Simulation summary

r2SCAN+rVV10 run on GaSbO4 (gallium antimonate) in P-42_1m, #113 finished: ρ_calc = 6.62 g/cm3, energy above the convex hull of competing phases = -106 meV atom⁻¹, cohesion energy = 4.74 eV per atom; vs measured: GaSbO4 (tetragonal, P42/mnm): density = 6.57 g/cm³ (powder, from lattice parameters, X-ray density)
DFT-HSE06 run on HgGaS2Cl in Pnnm, #58 finished: calculated lowest direct bandgap = 2.21 eV
r2SCAN+rVV10 run on Hg(HF2)F·H2O in P21/m, (001) surface finished: ionization energy (IE) calculated with a semilocal XC functional = 9.16 eV, CBM depth below vacuum (semi-local functional) = 6.26 eV
evGW0 run on 1T-zirconium disulfide in P-3m1, #164 finished: calculated E_g = 2.15 eV; vs measured: band gap = 1.7 eV (1T)